1. Co8Cr (I4/mmm), +0.8% uniaxial deformation along [100]: MEAM (force field) volume 11.1 Å³/atom
2. RbGeO (I4/mmm), at 2 GPa: vdW-DF2 calculated bandgap energy 0.00 eV
3. VMo3SSe7 (Pm): r²SCAN+D3(BJ) mean bond length between the V site and its 6 nearest neighbours 2.471 angstrom
4. NiCdRbCsF6 (F-43m), FM ordering: HISS largest on-site spin moment 1.822 μB
5. Sc2H2FBr3 (P3m1): BEEF-vdW volume 18.4 Å³/atom
6. Sr3Al (P4/mmm): DFT-HSE06 calculated bandgap energy 0.00 eV
7. C8H7ClO2Ru (P-1), at a pressure of 2 GPa: rVV10 volume 10.2 Å³/atom
8. C10H8N3O6V (C2): PET-MAD-S 1.6+D3(BJ) (machine-learned potential) volume 9.8 Å³/atom; vs experimental value: volume 10.31 Å³/atom (293 K, diffraction)
9. NiRuMo2Si2 (F-43m): PET-OMat-S (machine-learned potential) E_form -0.10 eV per atom
10. InTlF6 (R-3): DFT-PBEsol calculated smallest direct gap 2.828 eV
11. IrAgCuBr6 (R3): r²SCAN+D3(BJ)-ATM volume 25.4 Å³/atom
12. Au5Fe2Si (Pbam): MS0 (remark: not the ground state) D(E) averaged from about 0.4 eV below to about 0.4 eV above E_F 0.387 states/eV per atom, DOS spin polarization near E_F -21.03 %, largest on-site spin moment 2.934 μB